DFT results

Crystal	Symmetry	System	Method	Remark	Result	lab value
Rh2Cu	I4/mmm	-	HISS	-	theoretical Eg 0.00 eV	-
strontium titanium oxide	#161	-	optB88-vdW	-	volume per atom 12.1 Å3/atom	SrTiO3 (Pm-3m): volume 11.91 Å³/atom (diffraction)
NiS6F2	C2/m	-	r²SCAN+rVV10	-	cell parameter a 7.797 Å; unit cell dimension b 11.21 Å; c-axis lattice parameter 4.045 Å; ρ_calc 2.865 g cm⁻³; mean nearest-neighbour (NN) spacing 1.963 Å; β angle of the conventional unit cell 108.6 °	-
TiTeSe4	#12	-	r²SCAN+rVV10	doubtful: it includes the strain energy of another functional's geometry	formation enthalpy -0.63 eV atom⁻¹	-
GaAlP2	R3m	-	PBEsol on HSE06 bands + spin-orbit coupling	-	hole mobility perpendicular to the c axis at 300 K 164.8 cm²/Vs; μh (∥ c, 300 K) 122.4 cm²/Vs; mean mobility of holes parallel to the strained plane at 300 K 164.8 cm²/Vs; hole mobility perpendicular to the strained plane at 300 K 122.4 cm²/Vs	-
NbAgNi4	#216	-	r2SCAN meta-GGA	-	bulk modulus K 215 GPa	-
SrYNO	#123	-	r2SCAN meta-GGA	-	electron band mass 0.28 m_e	-
Li3AgCl4	#160	biaxially strained by +1% in the (0001) plane	GW (G0W0@HSE06)	-	theoretical Eg^dir 5.543 eV	-
Hf2N2Se	#194	-	PET-OMat-S (machine-learned potential)	-	G_VRH 75.61 GPa; Young's modulus (Voigt–Reuss–Hill average) 196.4 GPa; c11 270.9 GPa; c12 141.2 GPa; c13 96.56 GPa; c33 260.6 GPa	-
AgCuAl2Se4	#82	-	HSE06 hybrid DFT	-	lowest optical phonon frequency at Γ (imaginary shown as negative) 45.10 cm^-1	-
AgGa3As2Se2	P-4m2	-1.2% biaxial strain in the (110) plane	CAM-B3LYP	-	theoretical Eg 3.27 eV	-
TiOs2Pb	#225	-	DFT-LDA	-	lowest optical phonon frequency at Γ (imaginary shown as negative) 160.7 cm^-1	-
BaCaAg2Te2F2	#99	under 2 GPa	HSE06 hybrid DFT	-	theoretical Eg^dir 2.325 eV	-
InGa2Sn	#123	-	r2SCAN meta-GGA	without LO-TO splitting	highest phonon wavenumber at q = 0 (without LO–TO splitting) 125 cm^-1	-
TaZr2TiN2	#38	-	LAK	-	N(E) within ~0.2 eV of EF 0.410 states/eV per atom	-
Ba3Hf2PbO9	P-3m1	-	HSE06 hybrid DFT	-	formation enthalpy -2.95 eV atom⁻¹	-
Na2AsPS4	#1	uniaxial strain ε = +2% along [001]	HSE06 hybrid DFT	-	theoretical Eg^dir 2.411 eV	-
SrPdH4	Immm	-	HSEsol	-	theoretical Eg 2.10 eV	-
YAgS2	#113	-	r²SCAN+rVV10	-	harmonic average of the effective mass of holes over crystal directions 0.651 m_e	-
WAlS3O	#2	-	PET-OMAD-S (machine-learned potential)	-	bulk modulus K 58 GPa	-
AcZn2PN4	I-42m	-	DFT (PBEsol)	-	theoretical Eg 1.46 eV	-
calcium ferrite-type strontium indate	-	-	DFT (PBEsol)	-	static εr 14.6	static permittivity 11.2 (polycrystal, infrared reflectivity)
PbCd5Te3S3	P1	-	r2SCAN meta-GGA	-	electron band mass 0.20 m_e	-
Cu2InScSe3S	#1	-	DFT-LDA	-	formation enthalpy -0.76 eV atom⁻¹	-